Calculated properties

SnGe2SeTe2 (Cm) | GGA-PBEsol | formation energy -0.19 eV/atom
GeSb2Se2Te2 (R3m, no. 160) | SCAN (remark: doubtful: it includes the strain energy of another functional's geometry) | formation energy -0.12 eV/atom
Mg3SbAsP4 (P-43m, no. 215) | GGA-PBE | formation energy -0.17 eV/atom
2H-CuInO2 (P63/mmc) | SevenNet-0+D3(BJ) (machine-learned potential) | formation energy -1.17 eV/atom
B1 SrSe | DFT-LDA (remark: doubtful: it includes the strain energy of another functional's geometry) | formation energy -2.12 eV/atom; vs measured: formation enthalpy -385.8 kJ/mol (298 K)
CrMnP2S6 (C2, no. 5), isolated sheet, number of layers: 1 | rev-vdW-DF2 | formation energy -0.41 eV/atom
YCl3 (C2/m, no. 12) | GGA-PBE (remark: doubtful: it includes the strain energy of another functional's geometry) | formation energy -2.47 eV/atom; vs measured: formation enthalpy -1001 kJ/mol
ScTaS6 (Pm, no. 6) | r2SCAN+D3(BJ) | formation energy -1.21 eV/atom
tetragonal SrHfO3 | r²SCAN | formation energy -3.75 eV/atom; vs measured: SrHfO3 (monoclinic): formation enthalpy -1827 kJ/mol
KNaPdH4 (I-4m2, no. 119) | r²SCAN | formation energy -0.31 eV/atom
In3AlO6 (R3) | vdW-DF-cx (remark: doubtful: it includes the strain energy of another functional's geometry) | formation energy -2.00 eV/atom
chalcopyrite CuTlSe2 | MACE-MPA-0 (machine-learned potential) | formation energy -0.24 eV/atom; vs measured: formation enthalpy -97.2 kJ/mol, or -0.252 eV/atom (298 K, EMF)
TaW2N3 (P-62c, no. 190) | GGA-PBE | formation energy -0.45 eV/atom
LiSbSe2 (P21/m) | PET-OMat-S (machine-learned potential) (remark: doubtful) | formation energy -0.62 eV/atom
CoCuSi4 (R-3m, no. 166) | MACE-MPA-0 (machine-learned potential) | formation energy -0.12 eV/atom
In6SbAs4P (Cm, no. 8) | SevenNet-0 (machine-learned potential) | formation energy -0.20 eV/atom
CdSnO3 (R32, no. 155) | AM05 | formation energy -1.34 eV/atom
AuScSSe (P3m1, no. 156) | DFT-LDA (remark: doubtful: it includes the strain energy of another functional's geometry) | formation energy -0.95 eV/atom
NbWS2Se2 (Cm, no. 8) | DFT-LDA (remark: doubtful: it includes the strain energy of another functional's geometry) | formation energy -0.95 eV/atom
ZrTi2SnTe8 (P2/m, no. 10), isolated sheet, number of layers: 1 | r²SCAN (remark: doubtful: it includes the strain energy of another functional's geometry) | formation energy -0.64 eV/atom
ZrTe2 (P-3m1, no. 164) | MACE-MPA-0 (machine-learned potential) (remark: doubtful: it includes the strain energy of another functional's geometry) | formation energy -0.87 eV/atom; vs measured: formation enthalpy -294.1 kJ/mol, or -1.016 eV/atom (powder, 298.15 K, fluorine combustion calorimetry)
Cs2SiF6 (Fm-3m, no. 225) | r2SCAN+rVV10 (remark: doubtful: it includes the strain energy of another functional's geometry) | formation energy -3.47 eV/atom; vs measured: formation enthalpy -2801 kJ/mol (298 K)
Y3ThN4 (Pm-3m, no. 221) | PET-MAD-S 1.6 (machine-learned potential) | formation energy -1.94 eV/atom
Sn2PtS4Se2 (C2/m) | r2SCAN+D3(BJ) | formation energy -0.55 eV/atom
monoclinic ZrO2 | DFT-LDA (remark: doubtful: it includes the strain energy of another functional's geometry) | formation energy -3.89 eV/atom; vs measured: formation enthalpy -263.04 kcal/mol (α, monoclinic, single crystal, 298.15 K)
AlIn5P3As3 (Pm, no. 6) | GGA-PBEsol | formation energy -0.24 eV/atom
Ba3NBi (P63/mmc) | GGA-PBE (remark: doubtful) | formation energy -0.78 eV/atom
Mg2ZnPd (Fm-3m, no. 225) | MACE-MPA-0 (machine-learned potential) | formation energy -0.43 eV/atom
Ti4PdPt3SnSi3 (R3m, no. 160) | GGA-PBEsol | formation energy -0.85 eV/atom
rhombohedral perovskite CsGeCl3 | GGA-PBE | formation energy -1.41 eV/atom
Ag2AlGaTe4 (I-4, no. 82) | DFT-LDA (remark: doubtful: it includes the strain energy of another functional's geometry) | formation energy -0.24 eV/atom
NbMo2ReS8 (Pmm2) | r2SCAN+D3(BJ) | formation energy -0.97 eV/atom